Experiment gives Ni2CuSn (Fm-3m) a volume of 13.05 Å³/atom (diffraction). Within r²SCAN, Ni2CuSn [Fm-3m] is found to have a V/N of 13.0 A^3/atom.
tetragonal YbPd2Pt [P4/mmm] was studied in SevenNet-0 (machine-learned potential) (remark: without LO-TO splitting), where its highest optical phonon frequency at Γ equals 143 1/cm.
Within SevenNet-l3i5+D3(BJ) (machine-learned potential), rhombohedral In6GaAs7 [R3] is found to have a V/N of 27.7 A^3/atom.
Within r²SCAN, monoclinic Cs2Hg2Br2I3Cl [Pm] (uniaxial [001] strain of -1.6%) is found to have a V/N of 45.0 A^3/atom.
Within r²SCAN, tetragonal Ta2Ru4CoNi [P4/mmm] is found to have an a-axis length of 3.815 Å, a lattice parameter c of 7.533 Å, a calculated density of 13.38 g/cc, a mean nearest-neighbour (NN) spacing of 2.680 Å, a min. Co–1NN distance of 2.679 Å and a longest Co bond length in the first coordination shell of 2.698 Å.
orthorhombic Cr4Mn3Ru [Pmmm] was studied in MACE-MPA-0 (machine-learned potential) (remark: without LO-TO splitting), where its highest optical phonon frequency at Γ equals 216 1/cm.
Within r²SCAN, Y4GeBiSe2 [Imma] (at 1 GPa) is found to have a longest Se bond length in the first coordination shell of 3.058 Å and a relative change in volume ΔV/V0 of -1.407 %.
orthorhombic Fe13Ga3 [Amm2] was studied in PBEsol, where its magnetic moment equals 1.75 Bohr magnetons per atom.
Within PBEsol, monoclinic RbVS2O8 [C2/m] is found to have a formation enthalpy of -1.83 eV atom⁻¹.
tetragonal Sc2FeSn4Ge2 [I4/mmm] was studied in LDA (remark: doubtful), where its near-Fermi-level density of states (DOS, window half-width ≈ 0.2 eV) equals 0.242 states/eV per atom.
Within HSE06, cubic Sr2UCdO6 [Fm-3m] (remark: doubtful: it includes the strain energy of another functional's geometry) is found to have a formation enthalpy of -2.71 eV atom⁻¹.
Within rVV10+U, Ag2UO4 [I4/mmm] is found to have a lowest optical phonon frequency at Γ (imaginary shown as negative) of 41.48 1/cm.
Within PBEsol, orthorhombic Co3AlCu3 [Imm2] is found to have a calculated density of 8.309 g/cc, a mean nearest-neighbour (NN) spacing of 2.447 Å, an a-axis length of 2.540 Å, a cell parameter along the b axis of 3.533 Å, a lattice parameter c of 17.56 Å and a ⟨d⟩ from the Al site to its 12 NNs of 2.550 Å.
orthorhombic Ru2Co3PtAl2 [Pmmm] was studied in r²SCAN, where its V/N equals 12.4 A^3/atom.
Within PBEsol, tetragonal La4Ni6Au2SiGe7 [I-42m] (biaxially strained by +2% in the (001) plane) is found to have a V/N of 17.7 A^3/atom.
cubic YMgAl4 [F-43m] was studied in AM05, where its V/N equals 19.2 A^3/atom.
Sc5TiZn6 [Immm] was studied in r²SCAN, where its incompressibility equals 85 GPa.
orthorhombic Pt5Ni7 [Pmmm] was studied in MEAM (force field), where its shear modulus (VRH average) equals 76.21 GPa, its E_Hill equals 205.3 GPa, its total energy with respect to the P2 structure equals 8.17 meV atom⁻¹, its Poisson's ratio (Hill) equals 0.347, its aggregate compressional wave velocity VP equals 4.642 km/s and its shear sound speed (polycrystalline) equals 2.249 km/s.
Within vdW-DF-cx, Ta3NbO10 [Cm] (+1.6% biaxial strain in the (001) plane, other dimensions held) is found to have a computed electronic band gap of 1.75 eV.
KBe4As3 [P4/mmm] was studied in AM05, where its hole effective mass mh* harmonically averaged over directions equals 0.250 m_0.
cubic Cd6TiO8 [Fm-3m] (6 GPa) was studied in GLLB-SC, where its computed electronic band gap equals 1.58 eV.
Within vdW-DF-cx, Sn5Ge3O8 [P4mm] (+1.2% biaxial strain in the (001) plane) is found to have a computed electronic band gap of 0.60 eV.
tetragonal FeCo8 [I4/mmm] (uniaxial [100] strain of +2%) was studied in EAM (force field), where its elastic strain energy equals 1.689 meV atom⁻¹ and its σ_uniaxial (tensile > 0) equals 2.360 GPa.
Within r²SCAN, monoclinic BiSbSe3 [P2_1/m] is found to have a computed electronic band gap of 0.70 eV.